First-principles data

## Au5Ag4Al [P4/mmm]
PET-MAD-S 1.6 (machine-learned potential) results
elastic constant C44: 41.14 GPa
Poisson's ratio (Hill average): 0.390
longitudinal speed of sound in a polycrystal: 3.155 km/s
transverse speed of sound in a polycrystal: 1.341 km/s
elastic Debye temperature: 174.7 K

## Hf₆MnAs₂ [P6̄2m], substitutional P impurity at the As site (P(As)), substitution level 1/6
PBEsol results
density of states within about 0.4 eV of the Fermi level: 0.802 states/eV per atom
spin polarisation near the Fermi level: -0.64 %
net spin moment of the cell: 2.536 μB
largest spin moment on one atom: 0.673 μB

## TaWMoSe₆ [Cm], neutral Se vacancy defect (Vac(Se)) (site 1 of 6), periodic cell with 27 atoms
LDA results
density of states within about 0.4 eV of the Fermi level: 0.426 states/eV per atom

## D022 niobium trialuminide, substitutional Sc impurity at the Al site (Sc(Al)) (site 2 of 2), substitution level 1/27
PBEsol results
density of states within about 0.4 eV of the Fermi level: 0.230 states/eV per atom

## Nb5S4 [I4/m], (101) surface, 6.2 Å film
r2SCAN results
surface energy: 1.46 J/m2

## MgLaPd2Ge2, (10-10) film, about 8 Å thick (on the ordered crystal's own axes), with Pt for the outermost Pd
PBEsol results
work function: 3.74 eV

## TiV₃C₂P₂ [P3m1], (112̄0)-oriented surface, 7.6 Å thick film
HSEsol results
remark: doubtful: it includes the strain energy of another functional's geometry
surface energy: 2.96 J/m2

## SrCa4Ag2 [P21/m]
r2SCAN+SOC results
formation energy: -0.16 eV/atom

## RbNbS₃ [Cmc2₁], (010)-oriented surface, 12.2 Å thick film
HSEsol results
calculated band gap: 0.44 eV

## Sr₃Cu₂Ga₇ [C2/m], substitutional Ni impurity at the Cu site (Ni(Cu)), substitution level 1/6
r2SCAN results
lattice constant a: 9.800 Å
lattice constant b: 5.661 Å
lattice constant c: 9.264 Å
mean distance from the doped site to its 6 nearest neighbours: 2.510 Å
change in volume per atom: -0.334 %

## magnesium dicarbide [P4₂/mnm], substitutional Ti impurity at the Mg site (Ti(Mg)), substitution level 1/16
HSE06 results
calculated widest gap near the Fermi level: 2.094 eV
calculated gap between filled and empty levels: 1.126 eV
net spin moment of the cell: 2 μB
largest spin moment on one atom: 1.209 μB

## CuAg₃N₄C₄O₄ [P1̄]
TM results
remark: doubtful: it includes the strain energy of another functional's geometry
energy of mixing from AgNCO and CuNCO in the Cmcm structure: -0.489 meV/atom

## B-Ta2O5 [C2/c], Zn substituting for Ta, 1 in 12
r2SCAN results
largest spin moment on one atom: 0.989 μB

## In₆ReO₁₂ [R3̄], neutral O vacancy defect (Vac(O)) (3-fold site), relative to the pure elements, supercell of 38 atoms
LDA results
remark: doubtful: it includes the strain energy of another functional's geometry
formation energy: 4.46 eV

## rubidium copper trichloride [I4/mmm]
r2SCAN results
remark: doubtful: the cells may be in different spin or electronic states, so their differences needn't come from the stated change
calculated widest gap near the Fermi level: 3.034 eV
calculated gap between filled and empty levels: 0.000 eV

## Mo2CoNi [I4/mmm], (100) surface, 3.7 Å film
PBEsol+DMFT results
largest lasting moment of a d shell in the paramagnet: 0.242 μB
largest instantaneous moment of a d shell: 1.833 μB
mass enhancement of the quasiparticles: 1.351

## Nb₅WC₃N₃ [P3m1]
AM05 results
density of states within about 0.4 eV of the Fermi level: 0.393 states/eV per atom

## BaMg5Au2 [Immm], (010) surface, 12.4 Å film
LDA results
remark: doubtful: it includes the strain energy of another functional's geometry
surface energy: 0.94 J/m2

## Ti₅In₂Bi [I4/mmm], (100)-oriented surface, 6.3 Å thick film
HISS results
work function: 4.15 eV

## Sr4AlGa5 [Amm2]
HSE06 results
density of states within about 0.4 eV of the Fermi level: 0.461 states/eV per atom

## BaMn₂Ge₂ [I4/mmm], (100)-oriented surface, 8.1 Å thick film
r2SCAN results
net magnetic moment: 1.00 μB/atom

## BaSbAs [P3m1], (11-20) surface, 14.4 Å film
r2SCAN+SOC results
work function: 3.52 eV

## TaRu₅Si₄ [P4/mmm]
PET-OMAD-S (machine-learned potential) results
lowest optical phonon at the zone centre (negative if imaginary): 49.78 cm⁻¹

## Cd₃Ga₂GeO₈ [Cm], neutral O vacancy defect (Vac(O)) (site 2 of 8), relative to the pure elements, supercell of 28 atoms
r2SCAN+D3(BJ)-ATM results
remark: doubtful: it includes the strain energy of another functional's geometry
formation energy: 3.38 eV

## Co₂Al₃Si [Fd3̄m], neutral Al-on-Si antisite (Al(Si)), relative to the pure elements, supercell of 24 atoms
LDA results
remark: doubtful: it includes the strain energy of another functional's geometry
formation energy: 0.20 eV

## ordered GaTe₀.₅S₀.₅ [C2/m], isolated sheet, 1 ML
MGGAC results
ionization energy: 6.18 eV

## Zn₂NBr [Pna2₁]
DD-RSH-CAM results
calculated widest gap near the Fermi level: 4.070 eV
calculated gap between filled and empty levels: 4.070 eV
experimental value: band gap = 3.28 eV

## Y3AlSe2, (001) film, about 13 Å thick (on the ordered crystal's own axes)
r2SCAN results
work function: 2.69 eV

## CoPtCuAl₅ [P4mm], (110)-oriented surface, 6.0 Å thick film
r2SCAN+rVV10 results
remark: doubtful: the run may have ended in a false, metastable or unconverged electronic or spin state
density of states within about 0.2 eV of the Fermi level: 0.435 states/eV per atom
spin polarisation near the Fermi level: -4.93 %
largest spin moment on one atom: 1.212 μB

## Ta₂RuN₃ [P6̄2m], (101̄0)-oriented surface, 17.7 Å thick film
optB88-vdW results
remark: doubtful: it includes the strain energy of another functional's geometry
surface energy: 3.26 J/m2

## ScZrRuAg [P4mm], (110)-oriented surface, 9.0 Å thick film
HSEsol+SOC results
density of states within about 0.2 eV of the Fermi level: 0.516 states/eV per atom

## TiV₄Cr [C2/m]
HSE06 results
density of states within about 0.4 eV of the Fermi level: 1.084 states/eV per atom